Simulation summary

With r²SCAN, we obtain for cubic Cd2V2O7 (cadmium pyrovanadate) [#227] a formation energy per atom of -2.1 eV per atom. With r²SCAN, we obtain for monoclinic SrLaTa2O3N3 [#7] a formation energy per atom of -2.5 eV per atom. With r2SCAN+rVV10, we obtain for rhombohedral Ba4CeO6 [#167] a formation energy per atom of -3.1 eV per atom. With r2SCAN+rVV10, we obtain for monoclinic CaAgZn [#12] a formation energy per atom of -0.3 eV per atom. With r²SCAN, we obtain for eulytine-type bismuth germanate a formation energy per atom of -1.6 eV per atom. Calculations on tetragonal Co5Ir4 [#139] with r²SCAN yield a formation energy per atom of 0.1 eV per atom. With r2SCANh, we obtain for Lu8Bi7NbO32 [C2] a formation energy per atom of -2.3 eV per atom. With HSE, we obtain for triclinic La8CuGa7O24 [#2] a formation energy per atom of -2.7 eV per atom. Calculations on orthorhombic Ti6Co5 [#65] with r²SCAN yield a formation energy per atom of -0.3 eV per atom. With rev-vdW-DF2, we obtain for monoclinic Bi4Te5S [#8] a formation energy per atom of -0.2 eV per atom. With r2SCANh, we obtain for GaTi15O32 [P-4m2] a formation energy per atom of -3.2 eV per atom. With HSE, we obtain for monoclinic Sc3MoN4 [#13] a formation energy per atom of -1.7 eV per atom. Calculations on triclinic La7MgInAl7O24 [#1] with r²SCAN yield a formation energy per atom of -3.3 eV per atom. With r²SCAN, we obtain for trigonal Sc9Al3N2 [#164] a formation energy per atom of -0.9 eV per atom. With r²SCAN, we obtain for monoclinic CoAlGe [#11] a formation energy per atom of -0.2 eV per atom. With r²SCAN, we obtain for K2Ti3O7 [P21/m] a formation energy per atom of -3.0 eV per atom. With r2SCAN+rVV10, we obtain for TbSnGe [Cmcm] a formation energy per atom of -0.7 eV per atom. With r2SCANh, we obtain for triclinic Ag8Cd3Zn12Ga8SnS32 [#1] a formation energy per atom of -0.8 eV per atom. Calculations on Y4Pt3 [I-43d] with r²SCAN yield a formation energy per atom of -1.2 eV per atom. Calculations on tetragonal Ga2BiP [#122] with r²SCAN yield a formation energy per atom of -0.2 eV per atom. With HSE, we obtain for tetragonal Tb3GaS2 [#139] (non-spin-polarized) a formation energy per atom of -1.7 eV per atom. With r2SCAN+rVV10, we obtain for monoclinic Cu2CdGeTe2S2 [#5] a formation energy per atom of -0.3 eV per atom. With r²SCAN, we obtain for tetragonal YHfSn [#139] a formation energy per atom of -0.6 eV per atom. Calculations on tetragonal HfVGe [#139] (non-spin-polarized) with r²SCAN yield a formation energy per atom of -0.7 eV per atom. Calculations on tetragonal Zr4TaAl3 [#140] with r²SCAN yield a formation energy per atom of -0.4 eV per atom. Calculations on monoclinic PdV2O6 [#15] with r2SCAN+U+rVV10 yield a formation energy per atom of -1.9 eV per atom. With HSE, we obtain for monoclinic Al4GeO8 [#12] a formation energy per atom of -2.8 eV per atom. With r²SCAN, we obtain for tetragonal YAu2 [#139] a formation energy per atom of -0.9 eV per atom. Experimentally, it has a formation enthalpy of -253.8 kJ/mol (high-temperature direct synthesis calorimetry). With r2SCAN+rVV10, we obtain for orthorhombic Y3ThBi4 [#65] a formation energy per atom of -1.1 eV per atom. With r²SCAN, we obtain for monoclinic Cu2Al2TeS3 [#5] a formation energy per atom of -0.8 eV per atom. Calculations on BaBe2Si2O7 [Pmn21] with r²SCAN yield a formation energy per atom of -3.2 eV per atom. Calculations on rhombohedral K2P [#166] with r²SCAN yield a formation energy per atom of -0.4 eV per atom.